Calculated properties

We ran LDA on the (100) surface of CsNa3O2 (C2/m) (20.1 Å film) and found that its theoretical band gap is 1.30 eV.

When a sheet of BiBr3 (P-31m) (1 layer) is calculated with PBE+D3(BJ), the theoretical band gap is 2.98 eV.

We ran HSE06@PBE on the (001) surface of α-cristobalite SiO2 (P41212) (6.9 Å film) and found that its theoretical band gap is 5.55 eV. Experimentally, bulk SiO2 (amorphous, fused silica) has a band gap of 9.0 eV (298 K).

We ran r2SCAN+rVV10 on a (100)-oriented surface of tetragonal MgSc2Ga2 (P4/mbm) (t_film = 10.8 Å) and found that its theoretical band gap is 0.00 eV.

When tetragonal Y2Pd2Pb (P4/mbm) is calculated with r2SCAN+rVV10, the theoretical band gap is 0.00 eV.

We ran HSE06 on anatase TiO2 (I41/amd) and found that its theoretical band gap is 3.57 eV. When it is measured, the band gap is 3.2 eV (anatase, bulk).

We ran HSE06 on Bi3SbSeTe5 (Cm) and found that its theoretical band gap is 0.49 eV.

We ran PBE+D3(BJ) on rhombohedral NbW3S4Se4 (R3m) and found that its theoretical band gap is 0.00 eV.

When monoclinic TiSnS2Se2 (P2/m) is calculated with LDA (VWN), the theoretical band gap is 0.00 eV.

We ran HSE06 on a sheet of WS2 (P63/mmc) (3 layers) and found that its theoretical band gap is 1.72 eV. Experiment gives WS2 (2H monolayer, P63/mmc) an optical gap of 1.95 eV (monolayer, film, 280 K, photoluminescence).

When rhombohedral SbAs3 (R3m) is calculated with AM05, the theoretical band gap is 0.00 eV.

When tetragonal AgTcO4 (I4_1/a) is calculated with PBE, the theoretical band gap is 1.17 eV.